With MACE-MPA-0 (machine-learned potential), we obtain for TiVO4 [I41md] an average volume per atom of 10.5 Å³/atom.

With DFT (r2SCAN), we obtain for KSe6U2 [Immm] an average volume per atom of 27.8 Å³/atom. In the lab, it shows a volume of 27.17 Å³/atom (153 K, diffraction).

Calculations on C4H6I2N2Zn [Cmcm] (at 4 GPa) with HSE06+D3 yield an average volume per atom of 13.8 Å³/atom. Measurements on C4H6I2N2Zn (Cmcm) at ambient pressure find a volume of 17.37 Å³/atom (220 K, diffraction).

Calculations on B8NbV7 [C2] ((001)-plane biaxial strain: +2%) with DFT-PBEsol yield an average volume per atom of 9.5 Å³/atom.

Calculations on FeSn2 [I4/mcm] with PET-OMat-S (machine-learned potential) yield an average volume per atom of 19.2 Å³/atom. In the lab, FeSn2 (I4/mcm) shows a volume of 18.97 Å³/atom (diffraction).

With MACE-MPA-0 (machine-learned potential), we obtain for Ag2Se3Sn [Cmc21] an average volume per atom of 28.8 Å³/atom.

Calculations on Fe2K6O5 [Cm] (+1.6% strain applied along the [001] axis) with DFT-PBEsol yield an average volume per atom of 19.6 Å³/atom.

With DFT-PBEsol, we obtain for OPRuY [P4/nmm] ((001)-plane biaxial strain: -0.5%) an average volume per atom of 15.1 Å³/atom.

Calculations on As2CaTl2 [P63/mmc] with PET-OMat-S (machine-learned potential) yield an average volume per atom of 29.5 Å³/atom.

Calculations on V2Rh3Pt [Cmmm] with DFT-PBEsol yield an average volume per atom of 13.5 Å³/atom.

With r2SCAN+rVV10, we obtain for SeSi [F-43m] an average volume per atom of 28.0 Å³/atom.

Calculations on MnS6Ti3 [R-3] with DFT-PBEsol yield an average volume per atom of 16.2 Å³/atom.